| formula | space group | system | theory | remark | result | measured |
|---|---|---|---|---|---|---|
| NiAu | C2/m | - | DFT (PBEsol) | - | volume 13.7 Å³/atom | - |
| cubic Au7Ta | Im-3m | - | DFT (PBEsol) | - | density of states within about 0.2 eV of the Fermi level 1.443 states/eV per atom | - |
| Sn2SiGeO8 | Imm2 | - | r2SCAN meta-GGA | - | lattice constant a 6.423 Å; lattice constant b 6.459 Å; lattice constant c 5.992 Å; density 6.227 g/cm³; mean distance to the nearest neighbour 1.858 Å | - |
| trigonal Ga2BAs3 | P3m1 | - | r2SCAN meta-GGA | - | volume 19.8 Å³/atom | - |
| cubic magnesium monoxide (MgO) | Pm-3n | - | r2SCAN meta-GGA | doubtful: it includes the strain energy of another functional's geometry | formation energy -2.84 eV/atom | MgO (Fm-3m): formation enthalpy -603 kJ/mol, or -3.12 eV/atom (from combustion enthalpy of the element) |
| InC | Fm-3m | - | DFT-LDA | - | calculated band gap 0.00 eV | - |
| orthorhombic MnLi4O4 | Cmcm | - | PBE+U | - | magnetic moment 0.33 μB/atom | - |
| PdNiAg2 | Pmmm | spins alternating (100) planes | DFT (PBE) | - | volume 15.4 Å³/atom | - |
| monoclinic ordered Cd0.25Hg0.25Zn0.5S | Cm | (010) biaxial strain, ε = -3.6% | PET-OMat-S+D3(BJ) (machine-learned potential) | - | volume 21.7 Å³/atom | - |
| RbK5Cr2O7 | Pc | - | r2SCAN meta-GGA | - | largest spin moment on one atom 1.790 μB | - |
| trigonal Zn6SSe5 | P3m1 | - | PET-OMat-S (machine-learned potential) | - | volume 23.1 Å³/atom | - |
| monoclinic Mn3CoTe4 | C2/m | - | DFT (PBE) | - | density 7.074 g/cm³; mean distance to the nearest neighbour 2.750 Å; lattice constant a 13.93 Å; lattice constant b 4.070 Å; lattice constant c 7.047 Å; β of the conventional cell 120.4 ° | - |
| SnSb2S2Te2 | R3m | -1.2% biaxial strain in the (0001) plane | rev-vdW-DF2 | - | strain normal to the (0001) plane 1.339 % | - |
| hexagonal ordered Mo0.75W0.25S2 | P-6m2 | - | optB88-vdW | - | calculated band gap 0.87 eV | - |
| LuIn2Ga | P4/mmm | +1.6% uniaxial strain along [100] | RPBE | doubtful | energy relative to the unstrained cell 1.388 meV/atom | - |
| Li5AgO2S | P4/mmm | - | optB88-vdW | - | volume 13.6 Å³/atom | - |
| orthorhombic Cu3LiO8 | Amm2 | - | r2SCAN meta-GGA | - | calculated band gap 0.00 eV | - |
| beta-Si3N4 | P63/m | - | GFN1-xTB (tight binding) | without LO-TO splitting | highest zone-center phonon 849 cm-1 | highest zone-centre phonon 1047 cm⁻¹ (Raman) |
| monoclinic ordered In0.25Ga0.5Al0.25Sb | Pm | - | DFT-LDA | without LO-TO splitting | highest zone-center phonon 318 cm-1 | - |
| trigonal Ga2YN3 | P-3m1 | - | DFT-LDA | - | electron effective mass 0.26 m_e | - |
| monoclinic Ga5InP3As3 | Cm | biaxially strained by -2.25% in the (001) plane, cell otherwise fixed | PET-OMat-S (machine-learned potential) | - | energy relative to the unstrained cell 11.77 meV/atom; mean in-plane stress, positive in tension -3.800 GPa | - |
| hexagonal Ni2PtFe | P-6m2 | [1-100] axis strained uniaxially by +2.4% | DFT (PBE) | - | mean transverse strain -0.657 % | - |
| monoclinic ordered Ga0.75Al0.25N | Pm | biaxially strained by +2% in the (001) plane, cell otherwise fixed | HSE06@PBE | - | calculated smallest direct gap 3.328 eV | Ga0.75Al0.25N (alloy, P63mc): band gap 3.95 eV (film, 106 nm, 300 K, spectroscopic ellipsometry) |
| W3MoO12 | Amm2 | - | DFT (PBE) | doubtful: it includes the strain energy of another functional's geometry | formation energy -2.08 eV/atom | - |
| orthorhombic V2MoNbO8 | Pmmm | (001) biaxial strain, ε = -0.8% | DFT (PBE) | - | volume 10.8 Å³/atom | - |
| monoclinic ScLaSi2O7 | C2 | - | SevenNet-l3i5 (machine-learned potential) | - | formation energy -3.18 eV/atom | - |
| tetragonal ordered CdS0.5Se0.5 | P-4m2 | - | DFT-LDA | - | lowest optical phonon at the zone centre (negative if imaginary) 47.13 cm⁻¹ | - |
| Bi2CdS4 | I-42d | at 8 GPa | HSE06 hybrid DFT | - | calculated smallest direct gap 1.897 eV | - |
| SbTe4 | P4/mcc | +2.4% biaxial strain in the (001) plane | DFT (PBEsol) | - | volume 31.5 Å³/atom | - |
| hexagonal RuTa2N3 | P-62m | - | MACE-MPA-0 (machine-learned potential) | - | volume 11.1 Å³/atom | - |
| tetragonal dibismuth tetroxide (BiO2) | P42/mnm | - | r2SCAN meta-GGA | - | lattice constant a 5.111 Å; lattice constant c 3.540 Å; density 8.657 g/cm³; mean distance to the nearest neighbour 2.224 Å | - |
| Hg | R-3m | - | DFT (PBE) | doubtful | lattice constant a 4.921 Å; lattice constant c 4.225 Å; mean distance to the nearest neighbour 3.171 Å | - |